{"formula": "ordered Hf0.875Zr0.125O2", "sg": "I-4m2", "xc": "r2SCAN", "computed E_gap with SO coupling [eV]": 5.10}
{"formula": "GaSbP (75.6% P)", "sg": "F-43m", "case": "disordered solid solution", "xc": "HSE06", "computed E_gap with SO coupling [eV]": 1.71, "computed minimum direct band gap [eV]": 1.91, "computed bowing parameter b of the energy gap [eV]": 1.23, "band gap bowing with SOC [eV]": 1.39}
{"formula": "Sr0.75Ba0.25WO4", "sg": "I41/a", "case": "disordered solid solution", "xc": "HSE06", "computed E_gap with SO coupling [eV]": 6.09, "computed bowing parameter b of the energy gap [eV]": 0.05}
{"formula": "Cu2Cd0.667Mg0.333SiSe4", "sg": "Pmn21", "case": "disordered solid solution", "xc": "HSE06", "computed E_gap with SO coupling [eV]": 1.71, "computed bowing parameter b of the energy gap [eV]": 0.08}
{"formula": "Hf0.5Ti0.5S3", "sg": "P21/m", "case": "random alloy", "xc": "HSE06", "computed E_gap with SO coupling [eV]": 1.46, "computed minimum direct band gap [eV]": 1.50, "computed bowing parameter b of the energy gap [eV]": 0.27}
{"formula": "SrSi0.375Ge0.625O3", "sg": "C2/c", "case": "disordered solid solution", "xc": "HSE06", "computed E_gap with SO coupling [eV]": 5.51, "computed minimum direct band gap [eV]": 5.64, "computed bowing parameter b of the energy gap [eV]": 0.88}
{"formula": "(Lu0.75Bi0.25)2Sn2O7", "sg": "Fd-3m", "case": "disordered solid solution", "xc": "HSE06", "computed E_gap with SO coupling [eV]": 4.44}
{"formula": "Mo(S0.6285Se0.3715)2", "sg": "R3m", "case": "disordered solid solution", "xc": "HSE06", "computed E_gap with SO coupling [eV]": 1.44, "computed minimum direct band gap [eV]": 2.04, "computed bowing parameter b of the energy gap [eV]": -0.02}
{"formula": "Ge0.929Zr0.071O2", "sg": "P42/mnm", "case": "disordered solid solution", "xc": "HSE06", "computed E_gap with SO coupling [eV]": 3.75, "computed bowing parameter b of the energy gap [eV]": 1.47}
{"formula": "Ni21Sn2P6", "sg": "Fm-3m", "xc": "r2SCAN", "computed E_gap with SO coupling [eV]": 0.00}
{"formula": "InGaAs (62.2% In)", "sg": "F-43m", "case": "disordered solid solution", "xc": "HSE06", "computed E_gap with SO coupling [eV]": 0.59, "computed bowing parameter b of the energy gap [eV]": 0.53}
{"formula": "Mg0.625Zn0.375SiP2", "sg": "I-42d", "case": "disordered solid solution", "xc": "HSE06", "computed E_gap with SO coupling [eV]": 2.01, "computed bowing parameter b of the energy gap [eV]": -0.08}
{"formula": "Cu2ZnSn0.5Ge0.5S4", "sg": "I-4", "case": "disordered solid solution", "xc": "HSE06", "computed E_gap with SO coupling [eV]": 1.55, "computed bowing parameter b of the energy gap [eV]": 0.20, "observed": "undoped Cu2ZnSn0.5Ge0.5S4 (alloy, I-4): band gap = 1.9 eV (spectroscopic ellipsometry at room temperature)"}
{"formula": "ZnGa0.5Rh1.5O4", "sg": "Fd-3m", "case": "random alloy", "xc": "HSE06", "computed E_gap with SO coupling [eV]": 3.20}
{"formula": "Bi1.25As0.75S3", "sg": "Pnma", "case": "random alloy", "xc": "HSE06", "computed E_gap with SO coupling [eV]": 1.74, "computed minimum direct band gap [eV]": 2.31}
{"formula": "Sc2Te2.25Se0.75", "sg": "Fddd", "case": "disordered solid solution", "xc": "HSE06", "computed E_gap with SO coupling [eV]": 0.47, "computed minimum direct band gap [eV]": 0.74, "computed bowing parameter b of the energy gap [eV]": 0.32}
{"formula": "Mg4Pt15Sb", "sg": "P4/mmm", "xc": "r2SCAN", "computed E_gap with SO coupling [eV]": 0.00}
{"formula": "(Ga0.625As0.375)2O3", "sg": "C2/m", "case": "disordered solid solution", "xc": "HSE06", "remark": "The cell didn't keep the structure that is given, since its atoms moved up to 1.5 Å from their sites, so its values are those of a distorted form", "computed E_gap with SO coupling [eV]": 3.90}